Calculated properties

r2SCAN gives Sc2Mn3Ir (space group C2/m, #12) a bulk modulus of 101 GPa.

r2SCAN gives Ca2Mg5Si8O22F2 (space group C2/m) a bulk modulus of 88 GPa.

r2SCAN gives chalcopyrite-ordered Ga2SbAs a bulk modulus of 62 GPa.

r2SCAN predicts that FeCrO3 (space group R3c, #161) has a bulk modulus of 224 GPa.

r2SCAN gives Ni4As3SeS4 (space group R3, #146) a bulk modulus of 100 GPa.

r2SCAN predicts that Mn2CoB2 (space group P4/mbm, #127) has a bulk modulus of 221 GPa.

r2SCAN+U gives BaDy2NiO5 (space group Pnma, #62) a bulk modulus of 144 GPa.

r2SCAN+rVV10 predicts that Al2AsP (space group P-4m2, #115) has a bulk modulus of 85 GPa.

r2SCAN+rVV10 gives Ca3UAs4 (space group I4/mmm, #139) a bulk modulus of 63 GPa.

r2SCAN predicts that CsK2Au7 (space group Cmmm, #65) has a bulk modulus of 53 GPa.

Experiment gives Ge2TeSe (alloy, R3m) a bulk modulus of 43 GPa (synchrotron powder XRD in a diamond anvil cell). r2SCAN predicts that Ge2TeSe (space group R-3m) has a bulk modulus of 57 GPa.

r2SCAN gives TiWN2 (space group P4/mmm, #123) a bulk modulus of 342 GPa.

r2SCAN gives B2 RuGa a bulk modulus of 227 GPa.

r2SCAN gives Ti4FeSb2 (space group I4/mcm, #140) a bulk modulus of 93 GPa.

r2SCAN predicts that B2 TiZn (space group Pm-3m, #221) has a bulk modulus of 126 GPa.

r2SCAN gives Ga2GeO5 (space group Cmcm) a bulk modulus of 208 GPa.

r2SCAN+U predicts that Ti2VO4 (space group C2221, #20) has a bulk modulus of 167 GPa.

r2SCAN+U predicts that MgMn5O8 (space group I-4m2) has a bulk modulus of 143 GPa.

r2SCAN+rVV10 gives O3-NaScO2 a bulk modulus of 118 GPa.

r2SCAN predicts that CuAg5 (space group P4/mmm, #123) has a bulk modulus of 110 GPa.

r2SCAN gives MgSeO4 (space group Pnma, #62) a bulk modulus of 66 GPa.

r2SCAN predicts that GaTh5Se4 (space group I4/m, #87) has a bulk modulus of 97 GPa.

r2SCAN gives perovskite YVO3 (space group Pnma, #62) a bulk modulus of 199 GPa.

r2SCAN gives SrCoGe3 (space group I4mm) a bulk modulus of 87 GPa.